Simulation summary

## Ni7Cu in Fm-3m
r2SCAN results
largest atomic moment: 0.81 μB
magnetisation: 0.64 T
size of the spin polarisation at Fermi level: 73 %
lead of parallel spins over the best other order: 54 meV per magnetic atom

## FeSe<sub>2</sub> in No. 113
r2SCAN results
volume: 25.3 Å³/atom
experimental value: FeSe2 (Pnnm): volume = 16.51 Å³/atom (148 K, diffraction)

## LuScRuAu in No. 129
PBEsol results
density: 11.69 g/cm³
energy above competing phases: 16 meV/atom
states at Fermi level: 0.50 per eV per atom

## HgAs<sub>2</sub>O<sub>6</sub> in No. 162
HSE06 results
bulk modulus in HSE06: 148 GPa
shear modulus in HSE06: 45 GPa
Young's modulus in HSE06: 121 GPa

## ScZnIn in No. 216
SCAN results
theoretical band gap: 0.00 eV

## YAu2InSe5 in P-1
r2SCAN+rVV10 results
energy of formation: -0.79 eV/atom

## AlSCl<sub>7</sub> in No. 7
diffusion Monte Carlo on cohesion (with LDA's fixed nodes, against r2SCAN+rVV10) results
correction by diffusion Monte Carlo to the cohesive energy: -0.08 eV per atom

## Bi<sub>2</sub>MnFeO<sub>6</sub> in No. 1
r2SCAN results
bulk modulus: 106 GPa

## Ge3Sb4 in P-43m
r2SCAN+D4 results
energy of formation: 0.12 eV/atom

## AlTiN in No. 160
r2SCAN results
energy of formation: -1.26 eV/atom

## Ti<sub>4</sub>GaB<sub>6</sub>(0 1 0) surface in No. 65
PBEsol results
work function: 4.08 eV

## Sc<sub>10</sub>Ti<sub>13</sub>N<sub>27</sub> in No. 12
PBEsol results
volume: 10.8 Å³/atom